Simulation summary

## cubic antimony trioxide (Sb₂O₃) (space group Fd-3m)
PET-MAD (a learned potential that was trained on r2SCAN), at its own relaxed structure and not DFT's results
enthalpy of formation: -1.38 eV atom⁻¹
measured: formation enthalpy = -721 kJ/mol, or -1.49 eV/atom (β, cubic)

## RbAuI3 (space group C2/m)
vdW-DF3-opt2 results
volume: 39.4 Å³/atom
measured: volume = 40.85 Å³/atom (295 K, diffraction)

## hexagonal Cs₂W₃O₉(TeO₃) (space group P6₃)
r2SCAN+D4 results
length of lattice vector a: 7.329 Å
length of lattice vector c: 12.423 Å
measured: a = 7.328, c = 12.408 Å (296 K, diffraction)

## 1T-vanadium diselenide
r2SCAN+D3 results
spin magnetic moment of V: 1.23 Bohr magnetons

## monoclinic nickel tungstate (NiWO₄) (space group P2/c)
vdW-DF3-opt2 results
spin magnetic moment of Ni: 1.46 Bohr magnetons
measured: ordered moment = 2.25 μB (for Ni, by neutron diffraction, on a single crystal)

## cubic titanium nickel antimonide (TiNiSb) (space group F-43m)
HSE06 results
volume: 17.4 Å³/atom
measured: volume = 16.92 Å³/atom (diffraction)

## trigonal dichromium nitride (Cr₂N) (space group P-31m)
r2SCAN+rVV10 results
spin magnetic moment of Cr: 1.94 Bohr magnetons

## hexagonal gadolinium silicide (Gd₅Si₃) (space group P6₃/mcm)
HSE06 results
spin magnetic moment of Gd: 7.32 Bohr magnetons

## tetragonal neodymium vanadate, on the r2SCAN structure
HSE06 results
remark: 4f levels left out
theoretical minimum direct band gap: 4.52 eV
measured: optical gap = 3.72 eV (zircon, single crystal, 298 K, direct, from Urbach-edge fit, optical absorption)

## rock-salt lead telluride (space group Fm-3m)
HSEsol results
length of lattice vector a: 6.441 Å
measured: a = 6.454 Å (fcc, 298 K)

## orthorhombic Ba₂InSbSe₅ (space group Cmc2₁)
r2SCAN+D4 results
length of lattice vector a: 4.308 Å
b-axis lattice constant: 19.093 Å
length of lattice vector c: 13.203 Å
measured: a = 4.305, b = 18.968, c = 13.034 Å (153 K, diffraction, on the paper's own axes)

## cubic gadolinium hexaboride (GdB₆) (space group Pm-3m)
AM05 results
length of lattice vector a: 4.088 Å
measured: a = 4.114 Å (CaB6 type)

## cubic rubidium hexabromotellurate, on the r2SCAN+rVV10 structure
QSGW with the vertex results
theoretical Eg: 3.36 eV
measured: optical gap = 2.07 eV (powder, UV-visible absorption edge)

## body-centered tetragonal indium
revTPSS results
bulk modulus K: 47 GPa
measured: bulk modulus = 41.1 GPa (300 K)

## monoclinic barium neodymium titanium oxide (BaNd₂Ti₃O₁₀) (space group P2₁/m)
r2SCAN+D4 results
remark: it relaxed far from the starting structure
static relative permittivity: 74.3
measured: BaNd2Ti3O10 (phase not stated): static permittivity = 60 (ceramic, at 4.2 GHz)

## monoclinic thallium mercury sulfide (Tl₂Hg₃S₄) (space group C2/c)
r2SCAN+rVV10 results
enthalpy of formation: -0.31 eV atom⁻¹